At the r2SCAN level, CO₂Ti₃ [Fddd] shows a shear modulus of 133 GPa and a Young's modulus of 334 GPa.

According to r2SCAN, In₄Rh₂Sc₅ [Pbam] has a density of 6.56 g/cm³, an energy above competing phases of -4 meV/atom, a cohesive energy of 4.46 eV/atom and a states at Fermi level of 0.45 per eV per atom.

At the r2SCAN level, LuRh [Pm3̄m] shows a formation energy of -1.02 eV per atom.

At the r2SCAN level, SrNiSn2 [Cmcm] shows a width of the hyperbolic range of photon energy of 0.00 eV, a chroma C* of 3, a lightness L* of 70.7, a redness a* of 3, a yellowness b* of -1 and a least plasma energy over polarisations of 3.84 eV.

At the G0W0 with spin-orbit coupling level, BiNaO₃ [Pnma] shows a calculated band gap of 1.57 eV. In the lab, BiNaO3 (R-3) shows a band gap of 2.6 eV.

According to r2SCAN, without spin-orbit coupling, over all directions, CaSc2Se4 [Fd-3m] has a mean electron effective mass of 0.72 electron masses.

At the Boltzmann equation in the hybrid HSE06 level, Lu2Hf2O7 [C2/m] shows a share of the lattice thermal conductivity that is tunnelling between modes at 300 K by the Boltzmann equation in HSE06 of 5.64 %, a ratio of the best direction's lattice thermal conductivity to the worst's at 300 K by the Boltzmann equation in HSE06 of 1.09, a lattice thermal conductivity in its worst direction at 300 K by the Boltzmann equation in HSE06 of 5.33 W/(m K), a mean width of the phonons, as a share of their frequency, in HSE06 at 300 K of 3.1 % and a mean lattice thermal conductivity at 300 K by the Boltzmann equation in HSE06 of 5.51 W/(m K).

At the r2SCAN0 level, Al₂O₄Zn spinel [Fd3̄m] shows a volume of 9.2 Å³ per atom. As measured, it has a volume of 9.44 Å³/atom (diffraction).

According to PBEsol, C₃SiV₆ [P2₁/m] has a volume of 10.6 Å³ per atom.

At the r2SCAN level, the (113) surface plane of DyIr₂Si₂ [P4/nmm] shows a surface energy of 1.87 J/m².

At the HSE06+D3 level, Bi4SnTe7 [P-3m1] shows a calculated least direct gap of 0.59 eV, a density of 7.98 g/cm³ and an energy above competing phases of 0 meV/atom.

According to r2SCAN, Y2Ge2O7 [P41212] has an electronic permittivity of 3.50, a lowest optical vibration at Γ of 66 cm⁻¹ and a highest vibration at Γ, with the longitudinal shift of 883 cm⁻¹.

According to r2SCAN+rVV10, Ga3S4 [P-43m] has a least plasma energy over polarisations of 3.52 eV, a ratio of the second-greatest to the greatest of the three principal plasma energies of 1, a share of sunlight that a flat surface absorbs of 62 %, a transmittance of daylight through a film 10 nm thick of 96 %, a plasmonic quality −ε1/ε2 at 633 nm of 0.00 and a reflectance at 633 nm of 3 %.

At the r2SCAN level, Ca₂CdO₄Sr [Cmmm] shows a formation energy of -2.65 eV per atom.

At the an optimally tuned hybrid with spin-orbit coupling level, cubic perovskite BaO₃Sn shows a calculated band gap of 3.27 eV. Experiment gives it a band gap of 3.1 eV (perovskite).

According to r2SCAN+rVV10, CdHg₂STe₂ [Imm2] has a density of 7.09 g/cm³, an energy above competing phases of 61 meV/atom and a cohesive energy of 2.13 eV/atom.

According to r2SCAN, C₄NbZr₄ [I4/m] has a shear modulus of 129 GPa and a Young's modulus of 318 GPa.

According to r2SCAN, KSb [P21/c] has a net magnetic moment of 0.00 μB per atom.

At the Boltzmann equation in r2SCAN level, Mo₂O₃ [R3̄c] shows a share of the lattice thermal conductivity that is tunnelling between modes at 300 K by the Boltzmann equation in r2SCAN of 0.50 % and a mean width of the phonons, as a share of their frequency, in r2SCAN at 300 K of 0.5 %.

According to r2SCAN, AlCaFO₄Sr₂ [Fmmm] has a bulk modulus of 106 GPa.

At the HSE06 level, CaGeSr [Pnma] shows a formation energy of -0.66 eV per atom.

At the r2SCAN level, Ba₄InO₈Sb [Cmmm] shows a volume of 16.6 Å³ per atom.

At the G0W0 with spin-orbit coupling level, Ca₂Se₄Sn [Cmmm] shows a calculated band gap of 1.63 eV.

According to r2SCANh, Ba₆Li₂O₃₉Ti₁₆ [C2/m] has a net magnetic moment of 0.00 μB per atom.

According to r2SCAN, CdHg₂Te₃ [Cc] has a bulk modulus of 40 GPa.

At the r2SCAN+rVV10 level, AuInTe₂ [C2/c] shows a calculated least direct gap of 0.81 eV.

At the r2SCAN level, the (011) surface of Y3WO7 [C2221] shows an ionization potential of 3.08 eV.

According to r2SCAN, ErInZn [P6₃/mmc] has a shear modulus of 49 GPa and a Young's modulus of 121 GPa.

At the r2SCAN+rVV10 level, InSnS3 [R-3] shows a lattice thermal conductivity in r2SCAN with dispersion forces at 300 K in the best direction of 4.9 W/(m K).

According to r2SCAN, β-Ge3N4 [P63/m] has a density of 5.27 g/cm³, an energy above competing phases of -155 meV/atom and a cohesive energy of 4.56 eV/atom. Measurements on Ge3N4 (rhombohedral, R-3) find a density of 5.25 g/cm³ (pycnometry).

According to G0W0 from r2SCAN, with spin-orbit coupling where it matters, at 300 K, La₂O₁₀Ti₃Zn [I4̄m2] has a density-of-states mass of the electrons by G0W0 of 1.12 mₑ.

According to PBEsol, Ba₂GaNi [R3m] has a shear modulus of 4 GPa and a Young's modulus of 11 GPa.